DFT results

crystal	symmetry	method	result	experiment
RbKBr2	Fm-3m	hybrid DFT (HSE06)	computed least direct gap 5.57 eV	-
monoclinic CaWN3	#12	hybrid DFT (HSE06)	computed least direct gap 1.48 eV	-
cubic AgIn2SbBr6	#225	hybrid DFT (HSE06)	computed least direct gap 2.30 eV	-
tetragonal ZnSiP2 (zinc silicon phosphide)	#115	hybrid DFT (HSE06)	computed least direct gap 1.46 eV	ZnSiP2 (chalcopyrite, I-42d): smallest direct gap = 2.98 eV (A transition, pseudodirect material)
Pb2BrCl3	Pn-3m	r²SCAN+rVV10	computed least direct gap 3.79 eV	-
BeP2O4F4	C2/c	hybrid DFT (HSE06)	computed least direct gap 8.32 eV	-
ZrPo3Cl6	P2	HSE06+D3	computed least direct gap 1.87 eV; density 5.15 g/cm³; energy above competing phases 54 meV/atom	-
orthorhombic CuCo3O4	#64	r²SCAN+U	computed least direct gap 1.09 eV	-
orthorhombic SrInGaTe4	#23	hybrid DFT (HSE06)	computed least direct gap 1.54 eV; density 5.35 g/cm³; energy above competing phases 23 meV/atom	-
monoclinic TiSn6F16	#15	hybrid DFT (HSE06)	computed least direct gap 3.55 eV	-
CsSn(CO3)F	P-6m2	DFT (PBE)	computed least direct gap 2.99 eV	-
orthorhombic LuCl3 (lutetium chloride)	#63	hybrid DFT (HSE06)	computed least direct gap 5.19 eV	-
InGaUO6	P312	DFT (r2SCAN)	computed least direct gap 1.87 eV	-
orthorhombic Ra3SnS4	#36	hybrid DFT (HSE06)	computed least direct gap 2.84 eV	-
monoclinic Ra3Ga2Se6	#15	hybrid DFT (HSE06)	computed least direct gap 2.78 eV	-
Pb2VO2(SeO3)2Cl	P21	DFT (r2SCAN)	computed least direct gap 1.69 eV	-
LiAlSbN3	P21	hybrid DFT (HSE06)	computed least direct gap 3.35 eV	-
monoclinic NaH2Se(SeH)	#9	rev-vdW-DF2	computed least direct gap 2.53 eV	-
orthorhombic ZnC2PH6Cl	#36	hybrid DFT (HSE06)	computed least direct gap 3.91 eV	-
rhombohedral CsInH4	#160	hybrid DFT (HSE06)	computed least direct gap 5.67 eV	-
orthorhombic AsF3 (arsenic trifluoride)	#33	DFT (r2SCAN)	computed least direct gap 6.22 eV	-
orthorhombic CsIn3O5	#47	DFT (r2SCAN)	computed least direct gap 2.07 eV	-
orthorhombic GaPO4 (gallium phosphate)	#20	hybrid DFT (HSE06)	computed least direct gap 6.63 eV	GaPO4 (P3121): band gap = 7.1 eV
magnesium scandium sulfide thiospinel	-	hybrid DFT (HSE06)	computed least direct gap 2.63 eV	band gap = 3.0 eV (powder, 300 K, optical)